Experimentally, Sc2W3O12 (Pbcn) has a volume of 18.17 Å³/atom (250 K, diffraction). At the DFT-r2SCAN level, orthorhombic Sc2W3O12 shows a cell volume per atom of 18.4 Å^3/atom.